{"formula": "BaSe2", "sg": "No. 15", "case": "As substitutional on Se", "xc": "DD-RSH-CAM", "transition level above valence band (+1/0) [eV]": 0.48, "transition level below conduction band (+1/0) [eV]": 1.52, "transition level above valence band (0/-1) [eV]": 1.48, "transition level below conduction band (0/-1) [eV]": 0.52}
{"formula": "CuPt-ordered InGaP2", "sg": "R3m", "case": "Mg on Ga's site", "xc": "r²SCAN with HSE06 band edges", "transition level above valence band (0/-1) [eV]": 0.04, "transition level below conduction band (0/-1) [eV]": 1.45}
{"formula": "Ge4Se3S", "sg": "P-1", "case": "Cr on Ge's site, site 2i at 0.24 0.62 0.62", "xc": "r²SCAN+rVV10 with HSE06 band edges", "emission width at 300 K (hole capture at charge -1) [eV]": 0.23}
{"formula": "Sc2Mn3Ru(001) surface", "sg": "No. 12", "case": "top layer a half layer of Ru, then Sc", "xc": "DFT-r2SCAN", "surface energy [J/m2]": 2.14}
{"formula": "keatite (SiO2)", "sg": "No. 96", "case": "(001) surface plane, top layer a half layer of O, then a half layer of O, O, 3 Si, O, 2 O, 2 O, O, 3 Si, O, 2 O, 2 O, O, 3 Si, O and 2 O, from the bulk band edges", "xc": "DFT-r2SCAN", "electron affinity [eV]": 3.72, "measured": "SiO2 (amorphous): electron affinity = 0.9 eV (300 K, approximate)"}
{"formula": "RhBi3(100) surface", "sg": "No. 62", "case": "top layer Bi, then RhBi", "xc": "r²SCAN+rVV10", "tensile surface stress averaged over directions [N/m]": 0.4}
{"formula": "Ti5Te4(310) surface", "sg": "No. 87", "case": "top layer Te, then Ti, Te and Ti", "xc": "DFT-r2SCAN", "outer atoms move out from slab middle (Te) [Å]": 0.03}
{"formula": "Ag2InGaTe2Se2", "sg": "C2", "case": "Te vacancy", "xc": "DD-RSH-CAM", "remark": "further charges may be stable", "transition level above valence band (+2/0) [eV]": 0.57, "transition level below conduction band (+2/0) [eV]": 0.90}
{"formula": "C12H36AgBiI12N4(-111) surface", "sg": "No. 2", "case": "top layer H (out of C2NH), then a half layer of C2H6I2, H, H, HI, C2N (out of C2NH) and C", "xc": "r²SCAN+rVV10", "outer atoms move out from slab middle (H) [Å]": -0.04}
{"formula": "columbite-type MgV2O6", "case": "Al substitutional on Mg, Δμ at the growth limit of lowest defect ΔH_f", "xc": "r²SCAN with HSE06 band edges", "remark": "further charges may be stable", "formation energy with Fermi level at valence band top (charge +1) [eV]": -1.99, "formation energy with Fermi level at valence band top (charge 0) [eV]": 0.90}
{"formula": "Cs2Au2SnS4(010) surface", "sg": "No. 70", "case": "top layer 2 S, then Cs2Au2Sn, from the bulk band edges", "xc": "r²SCAN+rVV10", "ionization energy [eV]": 5.67}
{"formula": "RbGaCr2O8", "sg": "No. 12", "case": "O vacancy defect, 8j site at (0.02, 0.25, 0.33)", "xc": "r²SCAN with HSE06 band edges", "remark": "further charges may be stable", "unpaired electrons (charge +2)": 0.00, "unpaired electrons (charge +1)": 1, "unpaired electrons (charge 0)": 0.00}
{"formula": "AgCd2GaS4", "sg": "Pmn21", "xc": "DFT-r2SCAN", "theoretical least direct gap [eV]": 1.59, "measured": "band gap = 2.28 eV (single crystal, 297 K, optical absorption edge)"}
{"formula": "MoAl5", "sg": "No. 182", "case": "vacancy-mediated Al self-diffusion, path: the easiest", "xc": "r²SCAN on a learned potential's paths", "migration barrier [eV]": 0.63}
{"formula": "C", "sg": "Fd-3m", "case": "B on C's site next to Sn on C's site", "xc": "DFT-r2SCAN", "lowest energy found relative to the nearest pair (charge -1, 2.52 Å apart) [eV]": -1.31, "lowest energy found relative to the nearest pair (charge -1, 2.95 Å apart) [eV]": -1.33, "lowest energy found relative to the nearest pair (charge -1, 3.56 Å apart) [eV]": -1.16}
{"formula": "Y6TaO12(0001) surface", "sg": "No. 148", "case": "top layer 3 O, then 3 O and 3 Y", "xc": "DFT-r2SCAN", "surface energy [J/m2]": 0.90}